Computed values

formula & space group & theory & remark & result & experimental value \\
\hline
Cu$_3$GeO$_9$Si$_2$ & P$\bar{1}$ & r2SCAN+U & - & max. atomic moment 0.71 Bohr magnetons; saturation magnetisation μ_0M_s 0.00 T; lowest energy among non-FM spin configurations, referenced to FM -19 meV per magnetic atom & - \\
AlNbO$_3$ & R$\bar{3}$ & DFT-r2SCAN & the magnetic order is undecided & max. atomic moment 0.18 Bohr magnetons; saturation magnetisation μ_0M_s 0.00 T; lowest energy among non-FM spin configurations, referenced to FM -1 meV per magnetic atom & - \\
CuO$_3$Zr & Pc & DFT-r2SCAN & - & max. atomic moment 0.60 Bohr magnetons; saturation magnetisation μ_0M_s 0.00 T; lowest energy among non-FM spin configurations, referenced to FM -52.5 meV per magnetic atom & - \\
Ba$_3$CrS$_5$ & P6$_3$/mcm & DFT-r2SCAN & - & max. atomic moment 2.72 Bohr magnetons; saturation magnetisation μ_0M_s 0.00 T; magnitude of the spin polarization at the Fermi level 0.00 %; lowest energy among non-FM spin configurations, referenced to FM -35 meV per magnetic atom & Ba3CrS5 (hexagonal, dimerized face-sharing CrS6 chains, P-62c): ordered moment = 1.03 μB (for Cr, 4 K, neutron powder diffraction) \\
Mn6Cu2Ga & I4/mmm & DFT-r2SCAN & - & max. atomic moment 3.74 Bohr magnetons; saturation magnetisation μ_0M_s 0.00 T; magnitude of the spin polarization at the Fermi level 0.00 %; lowest energy among non-FM spin configurations, referenced to FM -236 meV per magnetic atom & - \\
Mn$_5$NbRu$_4$ & Cmmm & DFT-r2SCAN & - & max. atomic moment 3.49 Bohr magnetons; saturation magnetisation μ_0M_s 0.00 T; magnitude of the spin polarization at the Fermi level 0.00 % & - \\
Bi$_2$FeO$_5$ & P2$_1$ & r2SCAN+U & - & max. atomic moment 3.64 Bohr magnetons; saturation magnetisation μ_0M_s 0.00 T; lowest energy among non-FM spin configurations, referenced to FM -79 meV per magnetic atom & - \\
GaPd$_6$V & P4/mmm & DFT-r2SCAN & - & max. atomic moment 1.58 Bohr magnetons; saturation magnetisation μ_0M_s 0.00 T; magnitude of the spin polarization at the Fermi level 0.00 %; lowest energy among non-FM spin configurations, referenced to FM -20 meV per magnetic atom & - \\
N$_2$OSc$_2$V & Immm & DFT-r2SCAN & - & max. atomic moment 1.86 Bohr magnetons; saturation magnetisation μ_0M_s 0.00 T; lowest energy among non-FM spin configurations, referenced to FM -196 meV per magnetic atom & - \\
Ba2Zn3Se5 & I4/mmm & DFT-r2SCAN & the magnetic order is undecided & max. atomic moment 0.15 Bohr magnetons; saturation magnetisation μ_0M_s 0.01 T; magnitude of the spin polarization at the Fermi level 80 %; lowest energy among non-FM spin configurations, referenced to FM 0.0 meV per magnetic atom & - \\
CoInO$_5$Te & P1 & r2SCAN+U+rVV10 & - & max. atomic moment 2.59 Bohr magnetons; saturation magnetisation μ_0M_s 0.00 T; lowest energy among non-FM spin configurations, referenced to FM -13 meV per magnetic atom & - \\
Mn2Rh4SnGe & P4/mmm & DFT-r2SCAN & - & max. atomic moment 4.01 Bohr magnetons; saturation magnetisation μ_0M_s 1.01 T; magnitude of the spin polarization at the Fermi level 71 %; lowest energy among non-FM spin configurations, referenced to FM 120 meV per magnetic atom & - \\
CoF$_7$Sn & P$\bar{1}$ & r2SCAN+U+rVV10 & - & max. atomic moment 3.10 Bohr magnetons; saturation magnetisation μ_0M_s 0.00 T; lowest energy among non-FM spin configurations, referenced to FM -10 meV per magnetic atom & - \\
Fe2SiO5 & I41/amd & DFT-r2SCAN & - & max. atomic moment 3.92 Bohr magnetons; saturation magnetisation μ_0M_s 0.00 T; lowest energy among non-FM spin configurations, referenced to FM -118 meV per magnetic atom & - \\
Mn$_2$Si$_2$Y & I4/mmm & DFT-r2SCAN & - & max. atomic moment 2.37 Bohr magnetons; saturation magnetisation μ_0M_s 0.00 T; magnitude of the spin polarization at the Fermi level 0.00 %; lowest energy among non-FM spin configurations, referenced to FM -28 meV per magnetic atom & ordered moment = 2.4 μB (for Mn, 80 K, neutron powder diffraction) \\
Nb$_2$Se$_9$V & P2$_1$/m & r2SCAN+rVV10 & - & max. atomic moment 1.07 Bohr magnetons; saturation magnetisation μ_0M_s 0.00 T; magnitude of the spin polarization at the Fermi level 0.00 %; lowest energy among non-FM spin configurations, referenced to FM -16 meV per magnetic atom & - \\
AlFe$_2$Ir$_4$Mg & I4$_1$/amd & DFT-r2SCAN & - & max. atomic moment 3.47 Bohr magnetons; saturation magnetisation μ_0M_s 0.96 T; magnitude of the spin polarization at the Fermi level 82 %; lowest energy among non-FM spin configurations, referenced to FM 166 meV per magnetic atom & - \\
Ba$_4$CrO$_{12}$Ru$_2$Sc & P4/mmm & DFT-r2SCAN & - & max. atomic moment 2.27 Bohr magnetons; saturation magnetisation μ_0M_s 0.13 T; lowest energy among non-FM spin configurations, referenced to FM -174 meV per magnetic atom & - \\
CuNi$_4$Pd$_4$ & I4mm & DFT-r2SCAN & the magnetic order is undecided & max. atomic moment 1.03 Bohr magnetons; saturation magnetisation μ_0M_s 0.43 T; magnitude of the spin polarization at the Fermi level 63 %; lowest energy among non-FM spin configurations, referenced to FM 2 meV per magnetic atom & - \\
NdMnGe & P4/nmm & DFT-r2SCAN & 4f moments left out & max. atomic moment 3.90 Bohr magnetons; saturation magnetisation μ_0M_s 0.00 T; magnitude of the spin polarization at the Fermi level 0.00 %; lowest energy among non-FM spin configurations, referenced to FM -171 meV per magnetic atom & ordered moment = 3.17 μB (for Mn, 2 K, neutron powder diffraction) \\
BCoO$_5$Ru & P2$_1$2$_1$2$_1$ & r2SCAN+U & - & max. atomic moment 2.47 Bohr magnetons; saturation magnetisation μ_0M_s 0.00 T; lowest energy among non-FM spin configurations, referenced to FM -157 meV per magnetic atom & - \\
B$_3$Fe$_3$Mn$_2$Ni & Fmmm & DFT-r2SCAN & the magnetic order is undecided & max. atomic moment 2.69 Bohr magnetons; saturation magnetisation μ_0M_s 0.00 T; magnitude of the spin polarization at the Fermi level 0.00 %; lowest energy among non-FM spin configurations, referenced to FM -1 meV per magnetic atom & - \\
F$_6$MgRe & R$\bar{3}$ & DFT-r2SCAN & the magnetic order is undecided & max. atomic moment 1.49 Bohr magnetons; saturation magnetisation μ_0M_s 0.33 T; lowest energy among non-FM spin configurations, referenced to FM 0.0 meV per magnetic atom & - \\
Ag2Ir2O5 & C2/m & DFT-r2SCAN & the magnetic order is undecided & max. atomic moment 0.11 Bohr magnetons; saturation magnetisation μ_0M_s 0.01 T; magnitude of the spin polarization at the Fermi level 19 %; lowest energy among non-FM spin configurations, referenced to FM 1 meV per magnetic atom & - \\
Mo$_2$NiO$_7$ & P$\bar{1}$ & r2SCAN+U+rVV10 & the magnetic order is undecided & max. atomic moment 1.70 Bohr magnetons; saturation magnetisation μ_0M_s 0.00 T; lowest energy among non-FM spin configurations, referenced to FM 0.0 meV per magnetic atom & - \\
F$_5$InPd & C222$_1$ & DFT-r2SCAN & - & max. atomic moment 1.39 Bohr magnetons; saturation magnetisation μ_0M_s 0.00 T & - \\
Fe$_4$LaSi$_2$ & R$\bar{3}$m & DFT-r2SCAN & the magnetic order is undecided & max. atomic moment 2.73 Bohr magnetons; saturation magnetisation μ_0M_s 0.97 T; magnitude of the spin polarization at the Fermi level 4 %; lowest energy among non-FM spin configurations, referenced to FM 2 meV per magnetic atom & - \\
AlFeIr$_2$ & Fm$\bar{3}$m & DFT-r2SCAN & - & max. atomic moment 3.42 Bohr magnetons; saturation magnetisation μ_0M_s 0.98 T; magnitude of the spin polarization at the Fermi level 72 %; lowest energy among non-FM spin configurations, referenced to FM 91 meV per magnetic atom & - \\
LiMnPb$_4$S$_{11}$Ta$_5$ & R3m & DFT-r2SCAN & the magnetic order is undecided & max. atomic moment 3.86 Bohr magnetons; saturation magnetisation μ_0M_s 0.00 T; magnitude of the spin polarization at the Fermi level 0.00 % & - \\
Gd$_2$NbO$_5$ & P2/c & DFT-r2SCAN & - & max. atomic moment 6.89 Bohr magnetons; saturation magnetisation μ_0M_s 0.00 T; lowest energy among non-FM spin configurations, referenced to FM -26 meV per magnetic atom & - \\
Ba$_4$CaGe & P2$_1$/m & DFT-r2SCAN & - & max. atomic moment 0.07 Bohr magnetons; saturation magnetisation μ_0M_s 0.00 T; magnitude of the spin polarization at the Fermi level 0.00 %; lowest energy among non-FM spin configurations, referenced to FM -136 meV per magnetic atom & - \\
MnNiTe$_3$ & Cm & r2SCAN+rVV10 & - & max. atomic moment 3.87 Bohr magnetons; saturation magnetisation μ_0M_s 0.00 T; magnitude of the spin polarization at the Fermi level 0.00 %; lowest energy among non-FM spin configurations, referenced to FM -9 meV per magnetic atom & - \\